## V12PtMg5O36(02-1) (P-1)
r2SCAN results
γ_surf: 0.72 J m-2

## calcium metasilicate (Cmcm)
r2SCAN results
average volume per atom: 13.2 Å³ per atom
observed: CaSiO3 (P-1): volume = 12.56 Å³/atom (diffraction)

## CdSiTe3 (C2221)
r²SCAN+rVV10 results
ΔH_f: -0.24 eV/atom

## Ni2Lu3 (C2/m)
r2SCAN results
modulus of rigidity: 30 GPa
modulus of elasticity: 78 GPa

## AlCaSi2 (P-3m1)
r²SCANh results
crystallographic density D_x: 2.43 g/cm3
ΔE vs. competing phases: 29 meV per atom

## PdSrF6 (R-3)
r2SCAN results
ΔH_f: -2.59 eV/atom

## Sc2Co2Mg3O8 (C2/m)
HSE06 results
theoretical E_g: 4.18 eV

## Li2VB4 (R-3m)
r2SCAN results
magnetization M: 0.00 μB/atom

## PtK3O4(100) (Pnnm)
r2SCAN results
remark: perhaps lowered by a distortion
γ_surf: 0.24 J m-2

## ZnRu (R-3m)
r2SCAN results
crystallographic density D_x: 9.97 g/cm3
ΔE vs. competing phases: 145 meV per atom
cohesive energy (E_coh): 3.86 eV/atom
DOS at the Fermi level: 0.79 per eV per atom

## CrB-type YGe (Cmcm)
r2SCAN results
average volume per atom: 22.7 Å³ per atom

## chalcopyrite CuInS2 (I-42d)
HSE06 results
theoretical E_g: 1.22 eV
observed: band gap = 1.5 eV (chalcopyrite, 298 K)

## TaCu2AgTe2Se2 (Cmm2)
an optimally tuned hybrid (PBE-based) results
optimally tuned α_SR: 26.3 %
Wannier spread Ω of the orbital used for tuning: 3.30 Å²

## BaCuSeCl (P4/nmm)
r2SCAN results
ΔH_f: -1.65 eV/atom

## Sn2Ga2Zn3Sr6Se16 (I213)
r²SCAN+rVV10 results
bulk modulus B: 44 GPa

## indium(III) selenide (I41/amd)
r²SCAN+rVV10 results
bulk modulus B: 48 GPa
observed: In2Se3 (beta' (monoclinic, layered), C2/m): bulk modulus = 41.7 GPa (powder, synchrotron XRD in diamond anvil cell)

## As2S9 (R32)
r²SCAN+rVV10, without spin-orbit coupling, at 300 K results
electron density-of-states effective mass: 4.02 m₀
DOS effective mass m_d* for holes: 9.35 m₀

## chalcopyrite SnMnAs2
HSE06+D3 results
theoretical min. direct gap: 1.66 eV
crystallographic density D_x: 5.24 g/cm3

## La3MnAlS7 (P63)
HSE06 results
theoretical min. direct gap: 3.11 eV

## Be2RuH6 (R-3), neutral Ru-site vacancy (V_Ru), Ru-rich
r²SCANh results
defect formation energy: 2.54 eV

## In12Tl2Mg5Si5As4P20 (I-42m)
r2SCAN results
ΔH_f: -0.39 eV/atom

## zinc orthotitanate (R-3)
HSE06 results
theoretical min. direct gap: 5.13 eV
observed: Zn2TiO4 (cubic inverse spinel, Fd-3m): optical gap = 3.56 eV (direct Tauc plot, phase assigned within multiphase powder, diffuse reflectance Tauc plot)

## HfY2O5 (Pnma)
r2SCAN results
ΔH_f: -3.84 eV/atom

## HfBaN2 (P63/mmc)
r²SCAN+rVV10 results
ΔH_f: -1.51 eV/atom

## InMgAgSe3 (Cm)
a fit to the RPA's screening (on r²SCAN's bands) results
screening parameter: 1.16 Å⁻¹

## NaB4C2N3 (C2/c)
r2SCAN results
average volume per atom: 11.6 Å³ per atom

## GaMg2AgSe4 (I-42m)
HSEsol results
theoretical E_g: 2.43 eV

## InLiF4 (Pbcn)
r²SCAN+rVV10 results
bulk modulus B: 77 GPa

## ZrTiN2 (P63/mmc), (10-13) surface
r2SCAN results
work function φ: 2.87 eV

## thallium(I) oxide (Immm)
r2SCAN results
crystallographic density D_x: 8.48 g/cm3
ΔE vs. competing phases: 164 meV per atom
cohesive energy (E_coh): 2.82 eV/atom
observed: Tl2O (R-3m): cohesive energy = 2.69 eV per atom (heats of formation); Tl2O (rhombohedral, R-3m): density = 10.36 g/cm³

## TiLuGd2O5N (Cmc21)
r2SCAN results
bulk modulus B: 148 GPa

## FeBa3Si2O8 (C2/m)
r2SCAN results
crystallographic density D_x: 5.38 g/cm3
ΔE vs. competing phases: 42 meV per atom
cohesive energy (E_coh): 6.01 eV/atom